First-principles data

When ZrPbS (P4/nmm, no. 129) is calculated with PBEsol, the a-axis length is 3.971 Å, the lattice parameter c is 8.134 Å, the ρ is 8.559 g/cc, the mean nearest-neighbor separation is 2.664 Å, the minimum distance from Zr to its nearest neighbors is 2.593 Å and the distance from zirconium to the furthest atom in its first coordination sphere is 3.160 Å.
Experiment gives Si3N4 (P63/m) a = 7.607, c = 2.91 Å (β, ceramic, sintered with BeO addition, X-ray diffraction) and a density of 3.2 g/cm³ (ceramic, hot-pressed, >95% Si3N4). When β-Si3N4 (P63/m) is calculated with PBE, the a-axis length is 7.661 Å, the lattice parameter c is 2.925 Å, the ρ is 3.134 g/cc and the mean nearest-neighbor separation is 1.744 Å.
When BaMgAsCl (P4/nmm) is calculated with PBEsol, the a-axis length is 5.138 Å, the lattice parameter c is 8.741 Å, the ρ is 3.914 g/cc and the mean nearest-neighbor separation is 2.690 Å.
When ordered Ga0.75Al0.25Sb (Amm2, no. 38) (at 1.5 GPa) is calculated with PBEsol, the a-axis length is 4.297 Å, the cell parameter along the b axis is 8.594 Å, the lattice parameter c is 12.14 Å, the ρ is 5.359 g/cc, the mean nearest-neighbor separation is 2.627 Å and the average Sb-site bond length (4 nearest neighbors) is 2.630 Å.
In the lab, CuSe2 (Pa-3) shows a = 6.123 Å (pyrite, synthesized under high pressure). We ran LDA on CuSe2 (Pa-3) and found that its a-axis length is 5.987 Å, its ρ is 6.855 g/cc and its mean nearest-neighbor separation is 2.403 Å.
When ordered Hg0.375Zn0.625Se (Pm, no. 6) ((001) in-plane biaxial strain of +2%) is calculated with PBE, the a-axis length is 7.412 Å, the cell parameter along the b axis is 4.265 Å, the lattice parameter c is 13.80 Å, the ρ is 6.035 g/cc, the mean nearest-neighbor separation is 2.537 Å and the minimum distance from Se to its nearest neighbors is 2.472 Å.
We ran PBE+U on BaSb2Co2O7 (C2) and found that its a-axis length is 9.806 Å, its cell parameter along the b axis is 5.527 Å, its lattice parameter c is 8.797 Å and its ∠(a, c) of the conventional cell is 111.0 degrees.
When FePdB2 (Amm2, no. 38) ((001) in-plane biaxial strain of +2.4%) is calculated with PBE, the a-axis length is 3.132 Å, the cell parameter along the b axis is 3.161 Å, the lattice parameter c is 7.670 Å, the ρ is 8.043 g/cc, the mean nearest-neighbor separation is 2.007 Å and the minimum distance from Fe to its nearest neighbors is 2.182 Å.
We ran PBEsol on HfTaTiVSi8 (Cm, no. 8) (+1% uniaxial strain parallel to [010]) and found that its a-axis length is 15.28 Å, its cell parameter along the b axis is 3.581 Å, its lattice parameter c is 7.130 Å, its ρ is 6.566 g/cc, its mean nearest-neighbor separation is 2.494 Å and its minimum distance from Si to its nearest neighbors is 2.349 Å.
When Cd3SeTe2 (P3m1, no. 156) is calculated with PBE, the a-axis length is 4.583 Å, the lattice parameter c is 11.22 Å, the ρ is 5.464 g/cc and the mean nearest-neighbor separation is 2.772 Å.
Experiment gives BaFeO3 (cubic perovskite, Pm-3m) a = 3.97 Å (powder). Experiment gives BaFeO3 (perovskite type) a density of 6.303 g/cm³ (X-ray cell volume). We ran PBEsol on cubic BaFeO3 (Pm-3m) (spins alternating (001) planes) and found that its a-axis length is 3.909 Å, its ρ is 6.705 g/cc and its mean nearest-neighbor separation is 2.111 Å.
Measurements on Ag2Te (hessite, P21/c) at ambient pressure find a density of 8.5 g/cm³. When Ag2Te (F-43m, no. 216) (at 0.5 GPa) is calculated with PBE, the a-axis length is 6.618 Å, the ρ is 7.869 g/cc, the mean nearest-neighbor separation is 2.866 Å, the minimum distance from Ag to its nearest neighbors is 2.866 Å, the distance from silver to the furthest atom in its first coordination sphere is 2.866 Å and the volumetric strain is -0.824 %.
When TiTaC2 (R-3m, no. 166) is calculated with PBEsol, the a-axis length is 3.097 Å, the lattice parameter c is 15.11 Å, the ρ is 10.03 g/cc, the mean nearest-neighbor separation is 2.181 Å, the minimum distance from Ta to its nearest neighbors is 2.201 Å and the distance from tantalum to the furthest atom in its first coordination sphere is 2.201 Å.
We ran PBEsol on Cu2InGaO4 (P-3m1) (at 3 GPa) and found that its a-axis length is 3.107 Å, its lattice parameter c is 11.52 Å, its ρ is 6.474 g/cc and its mean nearest-neighbor separation is 1.890 Å.
When unstrained YCrO3 (perovskite, Pnma) is measured, the density is 5.746 g/cm³ (from unit-cell volume). When YCrO3 (R-3c, no. 167) ((0001) in-plane biaxial strain of -0.5%) is calculated with PBE, the a-axis length is 5.443 Å, the lattice parameter c is 12.89 Å, the ρ is 5.692 g/cc, the mean nearest-neighbor separation is 2.019 Å, the minimum distance from Y to its nearest neighbors is 2.215 Å and the distance from yttrium to the furthest atom in its first coordination sphere is 2.215 Å.
We ran PBEsol on Ba3ZrTi2O9 (P4mm) (at 20 GPa) and found that its a-axis length is 3.933 Å, its lattice parameter c is 11.71 Å, its ρ is 6.811 g/cc, its mean nearest-neighbor separation is 2.094 Å, its minimum distance from O to its nearest neighbors is 1.883 Å and its distance from oxygen to the furthest atom in its first coordination sphere is 2.062 Å.